Calculated properties

compound; symmetry; case; method; volume [Å³/atom]; measured
Rb2Li2CaZnSe4; C222, no. 21; -; DFT (PBEsol); 27; -
cinnabar-type mercuric oxide; -; -; HSE06+D3(BJ); 16; HgO (Imm2): volume 16.13 Å³/atom (diffraction)
W3Ag intermetallic; Immm, no. 71; -; DFT (PBEsol); 16; -
Sn2GePb5; Pm, no. 6; (001) plane strained biaxially by +1.5%; DFT (r2SCAN); 39; -
Hg2Cd2Se2TeS; P1; -; HISS; 29; -
nickel mercury fluoride NiHgF6; R-3, no. 148; -; PBEsol+U; 12; -
ordered AlAs0.25Sb0.75; Pmm2, no. 25; -; DFT (PBEsol); 27; -
Mg3V2O8 (magnesium orthovanadate); Cmce, no. 64; (001) plane strained biaxially by +0.5%; DFT (r2SCAN); 11; -
Sr4OSe3; P4/mmm, no. 123; -; r2SCAN+D3(BJ); 27; -
2H-tungsten ditelluride; P6_3/mmc, no. 194; -; rVV10; 27; -
K2TiF4Cl2; C2/m, no. 12; -; mBEEF; 20; -
HfTaPd10 intermetallic; C2/m, no. 12; -; r2SCAN+SOC; 15; -
delafossite PdCoO2; -; at p = 10 GPa; DFT-LDA; 9; -
cadmium hafnium nitride CdHfN2; R-3m, no. 166; -; HSE12; 12; -
Ni3Au3Pd2 intermetallic; C222, no. 21; -; hybrid DFT (HSE06); 15; -
potassium lead iodide K2PbI4; C2/m, no. 12; -; MACE-MPA-0 (machine-learned potential); 46; -